P-AlCTi3 by DFT-r2SCAN => calculated bandgap energy 0.0 eV
Rh3InN (Pm-3m) by DFT-PBEsol => calculated bandgap energy 0.0 eV
F4Rb2SZr (Immm) by DFT-HSE06 => calculated bandgap energy 4.4 eV
NaBiF4 (R-3m) by DFT-HSE06 => calculated bandgap energy 6.0 eV
AuBI4 (P-42c) by DFT-HSE06 => calculated bandgap energy 2.9 eV
barium zinc oxysulfide (Cmcm) by DFT-HSE06 => calculated bandgap energy 3.4 eV; vs experiment: band gap 3.9 eV (powder, diffuse reflectance)
SbAsO4 (P21/m) by DD-r²SCANH with spin-orbit coupling => calculated bandgap energy 5.8 eV
AlIn3Se6 (P1) by r²SCAN+rVV10 => calculated bandgap energy 1.7 eV